Calculated properties

orthorhombic AsNbPTa (space group Imm2) | DFT-PBE | volume 16.8 Å³/atom
tetragonal AsLi2Mg2P (space group P-4m2) | DFT-PBEsol | volume 18.5 Å³/atom
CuPt-ordered AlInP2 (space group R3m) | MACE-MPA-0+D3(BJ) (machine-learned potential) | volume 22.9 Å³/atom
tetragonal BiGa2Sb (space group I-42d) | PET-MAD-S 1.6+D3(BJ) (machine-learned potential) | volume 30.0 Å³/atom
orthorhombic AsGa2N (space group Pmn2_1) | DFT-PBE | volume 17.0 Å³/atom
NbRu3Al2 (space group Cmmm) | PET-OMat-S (machine-learned potential) | volume 14.5 Å³/atom
CrNbC2 (space group P-6m2) | MACE-MPA-0 (machine-learned potential) | volume 10.0 Å³/atom
rock-salt AlSb (space group Fm-3m) | DFT-PBEsol | volume 23.1 Å³/atom; vs experiment: AlSb (F-43m): volume 28.86 Å³/atom (diffraction)
tetragonal HgK2O2 (space group I4/mmm) | SevenNet-l3i5 (machine-learned potential) | volume 22.6 Å³/atom; vs experiment: volume 21.47 Å³/atom (diffraction)
trigonal Re8TiZr3 (space group P3m1) | DFT (r2SCAN) | volume 17.1 Å³/atom
orthorhombic titanium monosilicide (space group Cmmm) | WC | volume 14.3 Å³/atom
GeSiO4 (space group I41md) | SevenNet-0 (machine-learned potential) | volume 8.9 Å³/atom
cubic B4NP3 (space group P-43m) | MACE-MPA-0+D3(BJ) (machine-learned potential) | volume 10.2 Å³/atom
monoclinic Ga4SSe3 (space group Cm) | rev-vdW-DF2 | volume 24.1 Å³/atom
hexagonal CaFe2Mg9 (space group P6/mmm) | MACE-MPA-0 (machine-learned potential) | volume 21.5 Å³/atom
CdHgPCl (space group R3m) | PBE+D3(BJ) | volume 28.1 Å³/atom